DFT results

Crystal  Symmetry  System  Functional  Average volume per atom [A^3/atom]  expt.
Ti$_2$KF$_6$  Fm$\bar{3}$m  -  r2SCAN+U  15  -
CsMgAsO4  P21/c  -  r2SCAN meta-GGA  18  -
Be$_2$P$_3$O$_6$F$_7$  R32  -  r2SCAN meta-GGA  19  -
IrYH$_6$  R$\bar{3}$m  -  r2SCAN meta-GGA  8  -
PbSrSb$_2$  P4/mmm  -  optB86b-vdW  30  -
Ni$_2$Ta$_3$SiC  Fd$\bar{3}$m  -  r2SCAN meta-GGA  13  -
LiBO$_2$  Pna2$_1$  -  DFT (PBE)  7  LiBO2 (P21/c): volume = 9.26 Å³/atom (diffraction)
ZrSc$_2$As$_2$Se$_2$  C2/m  -  r2SCAN+rVV10  23  -
Pt$_4$Ac$_7$As$_6$  R$\bar{3}$m  -  r2SCAN meta-GGA  28  -
Cs2FeO(PO4)  Cc  -  r2SCAN+U  19  -
Ni$_7$Hf$_2$  C2/m  -  DFT (PBE)  13  -
LaLiP$_2$  P2$_1$/m  -  r2SCAN meta-GGA  21  -
Li$_3$SiBO$_5$  P2$_1$  -  r2SCAN meta-GGA  9  -
Fe$_3$Y$_2$Ba$_3$O$_{12}$  R3  -  r2SCAN+U  14  -
KB$_5$C  P4mm  -  DFT (PBE)  10  -
Bi8Te5S7  R3m  -  DFT (PBE)  32  -
NiNp  Fd$\bar{3}$m  spin-paired calculation  r2SCAN meta-GGA  14  -
RaBr$_2$  P4$_2$/mnm  -  r2SCAN+rVV10  49  -
CrLi$_4$N$_3$  Cmce  -  r2SCAN meta-GGA  9  -
FeSO$_4$  I$\bar{4}$  -  r2SCAN+U  16  FeSO4 (Pnma): volume = 11.81 Å³/atom (293 K, diffraction)
AlGaEuS$_4$  Ama2  -  r2SCAN meta-GGA  23  -
GdF$_3$  Pnma  -  r2SCAN meta-GGA  13  -
Bi$_5$Mn$_2$Ba$_2$K  Cmcm  -  r2SCAN meta-GGA  34  -
CrMnZnO$_4$  C2/c  -  r2SCAN meta-GGA  10  -